Simulation summary

Task: estimate the r2SCAN-L result for Mg3Zr2TiN6 (C2/m).
Answer: volume 10.9 Å³/atom

Q: What does PBEsol give for BaCaS2 (R-3m) (+1.6% biaxial strain in the (0001) plane)?
A: The volume is 27.3 Å³/atom.

Task: estimate the LDA result for CSi₇ (R3, No. 146) (remark: doubtful: the cells may differ in a second way, such as a distortion that only some of them made, so their differences needn't come from the stated change).
Answer: volume 14.9 Å³/atom

Q: What does r2SCAN give for Y₅ScN₄ (C2/m, No. 12)?
A: The volume is 17.7 Å³/atom.

Q: What does PBEsol give for MnAl₅ (P-62m, No. 189) (+1.5% biaxial strain parallel to (0001))?
A: The volume is 14.4 Å³/atom.

Task: estimate the PBEsol result for Al7P3Bi2Sb2 (R3m).
Answer: volume 25.9 Å³/atom

Task: estimate the MS-PBEl result for ordered Ir₂Ge₀.₅Si₀.₅ (P4/mmm, No. 123).
Answer: volume 15.1 Å³/atom

Task: estimate the MACE-MPA-0+D3(BJ) (machine-learned potential) result for BaCaBiPO6 (R3).
Answer: volume 13.1 Å³/atom

Q: What does PBEsol give for TiAu2 (I4/mmm) (+0.8% uniaxial strain along [100])?
A: The volume is 16.4 Å³/atom.
In experiments on unstrained TiAu2 (I4/mmm), the volume is 16.74 Å³/atom (diffraction).

Q: What does TM give for gurimite (barium orthovanadate) (-0.5% biaxial strain parallel to (0001))?
A: The volume is 15.6 Å³/atom.
Experiment gives unstrained Ba3V2O8 (R-3m) a volume of 15.70 Å³/atom (diffraction).

Task: estimate the HSE06 result for B2 NiAl (Pm-3m).
Answer: volume 11.8 Å³/atom
As measured, it has a volume of 11.96 Å³/atom (diffraction).

Q: What does PBEsol give for Cd3PbSn2S6 (Pm)?
A: The volume is 22.0 Å³/atom.

Task: estimate the rVV10 result for TiMoSTe3 (Cm).
Answer: volume 25.3 Å³/atom

Q: What does Stillinger-Weber (force field) give for hawleyite (cadmium sulfide) (uniaxially strained by -0.75% along [111])?
A: The volume is 24.7 Å³/atom.
Experiment gives unstrained CdS (F-43m) a volume of 24.81 Å³/atom (diffraction).

Task: estimate the PBEsol result for RbIn2IBr2 (I4/mmm).
Answer: volume 39.0 Å³/atom

Task: estimate the MS2 result for AgSc2In (Pmmm).
Answer: volume 20.9 Å³/atom

Task: estimate the HSE06 result for Ti₃VSi₄ (Pmmm, No. 47).
Answer: volume 13.9 Å³/atom

Task: estimate the PBEsol result for NaHgSe (C2/m).
Answer: volume 27.5 Å³/atom

Q: What does MACE-MPA-0 (machine-learned potential) give for MgLa₃Y₂ (P4/mmm, No. 123) (uniaxially strained by +0.75% along [110])?
A: The volume is 34.0 Å³/atom.

Task: estimate the r2SCAN result for ordered Ge₀.₇₅Si₀.₂₅O₂ (Immm, No. 71).
Answer: volume 8.9 Å³/atom

Q: What does PET-OMat-S (machine-learned potential) give for BaPtZn2Ga (I4mm)?
A: The volume is 22.2 Å³/atom.

Q: What does WC give for Lu₂GaTe (R-3m, No. 166)?
A: The volume is 24.8 Å³/atom.

Task: estimate the r2SCAN result for Ga₅Al₂P₃Sb₄ (R3m, No. 160) (pressure: 3 GPa).
Answer: volume 24.1 Å³/atom

Task: estimate the PBEsol result for In₃Al₃NP₅ (P3m1, No. 156) (uniaxially strained by +1% along [1-100]).
Answer: volume 21.2 Å³/atom